DFT results

Task: estimate the DFT-PBEsol result for MnRhCoGe (space group F$\bar{4}$3m, #216).
Answer: Poisson's ratio (Voigt–Reuss–Hill average) 0.337, longitudinal sound velocity v$_l$ (polycrystalline) 5.820 km s⁻¹, speed of sound (shear waves, polycrystal) 2.883 km s⁻¹ and Θ$_D$ (elastic) 415.2 K

Task: estimate the DFT-r2SCAN result for Lu2Ni2O7 (space group Fd-3m) (remark: doubtful: two programs disagree under PBEsol).
Answer: Poisson's ratio (Voigt–Reuss–Hill average) 0.261 and longitudinal sound velocity v$_l$ (polycrystalline) 6.754 km s⁻¹

Task: estimate the DFT-PBEsol result for Tl$_2$CdZnF$_6$ (space group Fm$\bar{3}$m, #225).
Answer: Poisson's ratio (Voigt–Reuss–Hill average) 0.371, longitudinal sound velocity v$_l$ (polycrystalline) 3.731 km s⁻¹, speed of sound (shear waves, polycrystal) 1.689 km s⁻¹ and Θ$_D$ (elastic) 228.4 K

Q: What does PBEsol+D3(BJ) give for Cs$_2$RbAsF$_6$ (space group Fm$\bar{3}$m, #225)?
A: The Poisson's ratio (Voigt–Reuss–Hill average) is 0.346, the longitudinal sound velocity v$_l$ (polycrystalline) is 3.729 km s⁻¹, the speed of sound (shear waves, polycrystal) is 1.808 km s⁻¹ and the Θ$_D$ (elastic) is 222.6 K.

Task: estimate the DFT-PBEsol result for Zr$_3$NbN (space group Pm$\bar{3}$m, #221).
Answer: Poisson's ratio (Voigt–Reuss–Hill average) 0.280, longitudinal sound velocity v$_l$ (polycrystalline) 6.190 km s⁻¹, speed of sound (shear waves, polycrystal) 3.421 km s⁻¹ and Θ$_D$ (elastic) 435.7 K

Task: estimate the DFT-r2SCAN result for Y$_3$TiN (space group Pm$\bar{3}$m, #221).
Answer: Poisson's ratio (Voigt–Reuss–Hill average) -0.398, longitudinal sound velocity v$_l$ (polycrystalline) 3.725 km s⁻¹, speed of sound (shear waves, polycrystal) 2.986 km s⁻¹ and Θ$_D$ (elastic) 334.4 K

Q: What does DFT-r2SCAN give for MgNbOsAl (space group F$\bar{4}$3m, #216)?
A: The Poisson's ratio (Voigt–Reuss–Hill average) is 0.299, the longitudinal sound velocity v$_l$ (polycrystalline) is 5.765 km s⁻¹, the speed of sound (shear waves, polycrystal) is 3.088 km s⁻¹ and the Θ$_D$ (elastic) is 411.9 K.

Q: What does DFT (LDA) give for rocksalt strontium oxide?
A: The Poisson's ratio (Voigt–Reuss–Hill average) is 0.245, the longitudinal sound velocity v$_l$ (polycrystalline) is 5.989 km s⁻¹, the speed of sound (shear waves, polycrystal) is 3.480 km s⁻¹ and the Θ$_D$ (elastic) is 452.9 K.
Experiment gives SrO (Fm-3m) a Poisson's ratio of 0.235 (isotropic average of measured elastic constants), a longitudinal speed of sound of 5.761 km/s (240 K, Hill average of single-crystal elastic constants), a transverse speed of sound of 3.435 km/s (rock salt, single crystal, 298 K, Hill average from single-crystal constants, ultrasonic pulse) and a Debye temperature of 438.5 K (rock salt, 296 K, from elastic constants, Hill average of single-crystal elastic constants, ultrasonic pulse).

Task: estimate the DFT-PBEsol result for elpasolite cesium sodium scandium chloride.
Answer: Poisson's ratio (Voigt–Reuss–Hill average) 0.261, longitudinal sound velocity v$_l$ (polycrystalline) 3.501 km s⁻¹, speed of sound (shear waves, polycrystal) 1.990 km s⁻¹ and Θ$_D$ (elastic) 216.2 K

Q: What does DFT-PBEsol give for Cd$_3$SbCl$_3$ (space group Pm$\bar{3}$m, #221)?
A: The Poisson's ratio (Voigt–Reuss–Hill average) is 0.324, the longitudinal sound velocity v$_l$ (polycrystalline) is 3.872 km s⁻¹, the speed of sound (shear waves, polycrystal) is 1.975 km s⁻¹ and the Θ$_D$ (elastic) is 224.0 K.

Q: What does DFT-r2SCAN give for tantalum (Ta) (space group Fd$\bar{3}$m, #227)?
A: The Poisson's ratio (Voigt–Reuss–Hill average) is 0.367, the longitudinal sound velocity v$_l$ (polycrystalline) is 4.183 km s⁻¹, the speed of sound (shear waves, polycrystal) is 1.917 km s⁻¹ and the Θ$_D$ (elastic) is 242.7 K.
As measured, Ta (Im-3m) has a Poisson's ratio of 0.35 (annealed) and a transverse speed of sound of 2.03 km/s. As measured, Ta (bcc, Im-3m) has a longitudinal speed of sound of 4100 m/s and a Debye temperature of 240 K.

Q: What does DFT-HSE06 give for NbPt$_2$ (space group Fd$\bar{3}$m, #227)?
A: The Poisson's ratio (Voigt–Reuss–Hill average) is 0.307, the longitudinal sound velocity v$_l$ (polycrystalline) is 5.098 km s⁻¹, the speed of sound (shear waves, polycrystal) is 2.691 km s⁻¹ and the Θ$_D$ (elastic) is 353.2 K.

Task: estimate the DFT-PBEsol result for Cu3Mg (space group Pm-3m) (on the lattice of Cu3Ag).
Answer: Poisson's ratio (Voigt–Reuss–Hill average) 0.322, longitudinal sound velocity v$_l$ (polycrystalline) 5.061 km s⁻¹, speed of sound (shear waves, polycrystal) 2.595 km s⁻¹ and Θ$_D$ (elastic) 369.8 K

Q: What does DFT-PBEsol give for CsNa$_2$Bi (space group Fm$\bar{3}$m, #225) (remark: doubtful)?
A: The Poisson's ratio (Voigt–Reuss–Hill average) is 0.284, the speed of sound (shear waves, polycrystal) is 1.324 km s⁻¹ and the Θ$_D$ (elastic) is 136.3 K.

Task: estimate the PBEsol+D3(BJ) result for rocksalt rubidium hydride (space group Fm$\bar{3}$m, #225).
Answer: Poisson's ratio (Voigt–Reuss–Hill average) 0.213, longitudinal sound velocity v$_l$ (polycrystalline) 3.064 km s⁻¹, speed of sound (shear waves, polycrystal) 1.849 km s⁻¹ and Θ$_D$ (elastic) 210.3 K

Q: What does DFT-r2SCAN give for Pb7SnTe8 (space group Fm-3m)?
A: The Poisson's ratio (Voigt–Reuss–Hill average) is 0.239, the longitudinal sound velocity v$_l$ (polycrystalline) is 3.170 km s⁻¹, the speed of sound (shear waves, polycrystal) is 1.855 km s⁻¹ and the Θ$_D$ (elastic) is 188.0 K.